DFT results

GGA-PBE predicts that MoP (space group P-6m2) (+1.2% biaxial strain in the (0001) plane) has a lattice constant a of 3.278 Å, a c lattice constant of 3.170 Å, a mass density of 7.142 g cm⁻³, a mean NN distance of 2.469 Å, a distance from phosphorus to the closest atom in its first coordination shell of 2.469 Å and a maximum first-shell bond length around phosphorus of 2.469 Å. In experiments on unstrained MoP (WC type, P-6m2), a = 3.23, c = 3.2 Å. In experiments on unstrained MoP (hexagonal, P-6m2), the density is 7.34 g/cm³ (298 K).

GGA-PBE gives SrCoZn2Al2 (space group Pmma) a lattice constant a of 7.922 Å, a b of 3.990 Å and a c lattice constant of 7.265 Å.

GGA-PBEsol gives TaNbCo4 (space group P-6m2) (under biaxial strain of +2% in the (0001) plane) a lattice constant a of 4.791 Å, a c lattice constant of 7.536 Å, a mass density of 11.30 g cm⁻³, a mean NN distance of 2.475 Å, a distance from tantalum to the closest atom in its first coordination shell of 2.721 Å and a maximum first-shell bond length around tantalum of 2.926 Å.

r²SCAN gives Cu4InBi (space group P-6m2) (at a pressure of 4 GPa) a lattice constant a of 4.472 Å, a c lattice constant of 5.530 Å, a mass density of 10.02 g cm⁻³, a mean NN distance of 2.540 Å, a distance from indium to the closest atom in its first coordination shell of 2.582 Å and a maximum first-shell bond length around indium of 2.859 Å.

r²SCAN predicts that TiNiSi4 (space group Amm2) (at 2.5 GPa) has a lattice constant a of 3.570 Å, a b of 3.515 Å, a c lattice constant of 12.40 Å, a mass density of 4.673 g cm⁻³, a mean NN distance of 2.437 Å and a distance from nickel to the closest atom in its first coordination shell of 2.416 Å.

GGA-PBEsol predicts that GaAl3P2As2 (space group Pm) (+1.6% uniaxial strain along [001]) has a lattice constant a of 6.826 Å, a b of 3.919 Å, a c lattice constant of 6.929 Å, a mass density of 3.458 g cm⁻³, a mean NN distance of 2.399 Å and a distance from phosphorus to the closest atom in its first coordination shell of 2.383 Å.

rev-vdW-DF2 predicts that Pb4S2SeTe (space group Pmm2) (at 2 GPa) has a lattice constant a of 4.207 Å, a b of 4.459 Å, a c lattice constant of 11.71 Å, a mass density of 8.309 g cm⁻³, a mean NN distance of 2.820 Å and a distance from tellurium to the closest atom in its first coordination shell of 3.042 Å.

GGA-PBE gives GeSi3 (space group R3m) a lattice constant a of 3.911 Å, a c lattice constant of 19.16 Å, a mass density of 3.079 g cm⁻³ and a mean NN distance of 2.380 Å.

rev-vdW-DF2 gives β-SnSe (space group Cmcm) (+0.75% biaxial strain in the (010) plane) a lattice constant a of 4.293 Å, a b of 11.76 Å, a c lattice constant of 4.311 Å, a mass density of 6.031 g cm⁻³, a mean NN distance of 2.735 Å and a distance from tin to the closest atom in its first coordination shell of 2.735 Å. Experimentally, unstrained SnSe (orthorhombic distorted rock salt, Pnma) has a density of 6.18 g/cm³ (300 K).

GGA-PBEsol gives GaAl3O6 (space group R-3) (under biaxial strain of +2% in the (0001) plane) a lattice constant a of 4.945 Å, a c lattice constant of 13.77 Å, a mass density of 4.215 g cm⁻³, a mean NN distance of 1.888 Å, a distance from aluminum to the closest atom in its first coordination shell of 1.865 Å and a maximum first-shell bond length around aluminum of 2.027 Å.

GGA-PBE gives EuSrSeTe (space group R3m) (uniaxial strain ε = -4.5% along [0001]) a lattice constant a of 4.592 Å, a c lattice constant of 21.33 Å, a mass density of 5.708 g cm⁻³, a mean NN distance of 3.147 Å, a distance from strontium to the closest atom in its first coordination shell of 3.156 Å and a maximum first-shell bond length around strontium of 3.285 Å.

GGA-PBEsol gives GeTi3O8 (space group P312) (-1.5% uniaxial strain along [0001]) a lattice constant a of 5.831 Å, a c lattice constant of 18.77 Å, a mass density of 2.069 g cm⁻³, a mean NN distance of 1.773 Å, a distance from germanium to the closest atom in its first coordination shell of 1.736 Å and a maximum first-shell bond length around germanium of 1.742 Å.

PBE+U gives Na3Cr2SbO6 (space group C2/m) a lattice constant a of 5.850 Å, a b of 9.237 Å, a c lattice constant of 5.939 Å and a lattice angle β of the conventional cell of 113.5 deg.

GGA-PBE gives Ti3CN2 (space group P-3m1) (under biaxial strain of +0.8% in the (0001) plane) a lattice constant a of 3.050 Å, a c lattice constant of 7.375 Å, a mass density of 5.134 g cm⁻³, a mean NN distance of 2.135 Å, a distance from titanium to the closest atom in its first coordination shell of 2.130 Å and a maximum first-shell bond length around titanium of 2.171 Å.

GGA-PBEsol gives Al2AsSb (space group P-4m2) (+2% biaxial strain in the (001) plane) a lattice constant a of 4.269 Å, a c lattice constant of 5.797 Å, a mass density of 3.940 g cm⁻³, a mean NN distance of 2.551 Å, a distance from antimony to the closest atom in its first coordination shell of 2.643 Å and a maximum first-shell bond length around antimony of 2.643 Å.

GGA-PBE predicts that Ga2PAs (space group Cm) (under biaxial strain of +4.5% in the (001) plane) has a lattice constant a of 13.78 Å, a b of 4.156 Å, a c lattice constant of 6.739 Å, a mass density of 4.319 g cm⁻³, a mean NN distance of 2.448 Å and a distance from arsenic to the closest atom in its first coordination shell of 2.499 Å.

GGA-PBEsol predicts that SnGe (space group F-43m) has a lattice constant a of 6.116 Å, a mass density of 5.555 g cm⁻³ and a mean NN distance of 2.648 Å.

GGA-PBEsol predicts that InGaAl2P4 (space group R3m) has a lattice constant a of 3.932 Å, a c lattice constant of 38.61 Å, a mass density of 3.493 g cm⁻³, a mean NN distance of 2.379 Å, a distance from aluminum to the closest atom in its first coordination shell of 2.352 Å and a maximum first-shell bond length around aluminum of 2.390 Å.

GGA-PBE predicts that Y2GeSiO7 (space group Cm) has a lattice constant a of 6.981 Å, a b of 9.151 Å, a c lattice constant of 4.894 Å, a mass density of 4.245 g cm⁻³, a mean NN distance of 1.795 Å and a lattice angle β of the conventional cell of 102.2 deg.

PBE+U gives LaNd3Mn4O12 (space group Pm) a lattice constant a of 5.500 Å, a b of 7.676 Å, a c lattice constant of 5.936 Å and a lattice angle β of the conventional cell of 90.00 deg.

GGA-PBE predicts that Ga3As2Sb (space group Cm) (uniaxial strain ε = +1.6% along [001]) has a lattice constant a of 21.76 Å, a b of 4.173 Å, a c lattice constant of 7.367 Å, a mass density of 5.082 g cm⁻³, a mean NN distance of 2.533 Å and a distance from gallium to the closest atom in its first coordination shell of 2.478 Å.

PBE+D3(BJ) predicts that In2Ga2Se3Te (space group P3m1) has a lattice constant a of 3.965 Å, a c lattice constant of 16.60 Å, a mass density of 5.389 g cm⁻³, a mean NN distance of 2.605 Å, a distance from tellurium to the closest atom in its first coordination shell of 2.792 Å and a maximum first-shell bond length around tellurium of 2.792 Å.

PBE+D3(BJ) predicts that chromous bromide (space group P-1) (under biaxial strain of -1% in the (001) plane) has a lattice constant a of 3.532 Å, a b of 3.850 Å, a c lattice constant of 6.242 Å, a mass density of 4.630 g cm⁻³, a mean NN distance of 2.512 Å and a distance from chromium to the closest atom in its first coordination shell of 2.512 Å. As measured, unstrained CrBr2 (monoclinic, C2/m) has a density of 4.36 g/cm³.

GGA-PBEsol gives BiFeO3 (space group R3c) (remark: not the ground state) a lattice constant a of 5.455 Å, a c lattice constant of 13.38 Å, a mass density of 9.039 g cm⁻³, a mean NN distance of 2.027 Å, a distance from iron to the closest atom in its first coordination shell of 1.942 Å and a maximum first-shell bond length around iron of 1.980 Å. As measured, it has a = 5.58, c = 13.857 Å (powder X-ray diffraction) and a density of 8.33 g/cm³ (rhombohedral R3c, powder, X-ray density, XRD Rietveld).

GGA-PBE gives Ge3Si5 (space group Pm) a lattice constant a of 6.789 Å, a b of 3.920 Å, a c lattice constant of 12.95 Å, a mass density of 3.454 g cm⁻³, a mean NN distance of 2.393 Å and a lattice angle β of the conventional cell of 90.00 deg.

GGA-PBE gives Mo2Ru3 (space group R-3m) a lattice constant a of 2.746 Å, a c lattice constant of 33.66 Å, a mass density of 11.22 g cm⁻³ and a mean NN distance of 2.738 Å.

GGA-PBEsol predicts that Au8O3S (space group P-42m) (under biaxial strain of +1.6% in the (001) plane) has a lattice constant a of 4.857 Å, a c lattice constant of 9.496 Å, a mass density of 12.27 g cm⁻³, a mean NN distance of 2.059 Å, a distance from sulfur to the closest atom in its first coordination shell of 2.223 Å and a maximum first-shell bond length around sulfur of 2.223 Å.

GGA-PBE predicts that LiScCoH5 (space group P4/nmm) (under biaxial strain of -3% in the (001) plane) has a lattice constant a of 4.376 Å, a c lattice constant of 6.670 Å, a mass density of 3.013 g cm⁻³, a mean NN distance of 1.710 Å, a distance from cobalt to the closest atom in its first coordination shell of 1.545 Å and a maximum first-shell bond length around cobalt of 1.581 Å.

GGA-PBEsol predicts that RuNbO4 (space group Cmmm) (+2% biaxial strain in the (001) plane) has a lattice constant a of 6.627 Å, a b of 6.731 Å, a c lattice constant of 3.001 Å, a mass density of 6.401 g cm⁻³, a mean NN distance of 1.998 Å and a distance from niobium to the closest atom in its first coordination shell of 1.990 Å.

GGA-PBE gives a nanosheet of In3GaTe4 a lattice constant a of 4.303 Å, a b of 7.457 Å, a mean NN distance of 2.759 Å, a thickness between the outermost atoms of 5.564 Å, a distance from indium to the closest atom in its first coordination shell of 2.661 Å and a maximum first-shell bond length around indium of 2.894 Å.

GGA-PBE gives Mg2Ir5CoB2 (space group P4/mbm) a lattice constant a of 9.429 Å and a c lattice constant of 2.918 Å.

GGA-PBEsol predicts that ReRu (space group P3m1) (under biaxial strain of +3% in the (0001) plane) has a lattice constant a of 2.807 Å, a c lattice constant of 21.26 Å, a mass density of 16.44 g cm⁻³, a mean NN distance of 2.658 Å, a distance from rhenium to the closest atom in its first coordination shell of 2.634 Å and a maximum first-shell bond length around rhenium of 2.807 Å.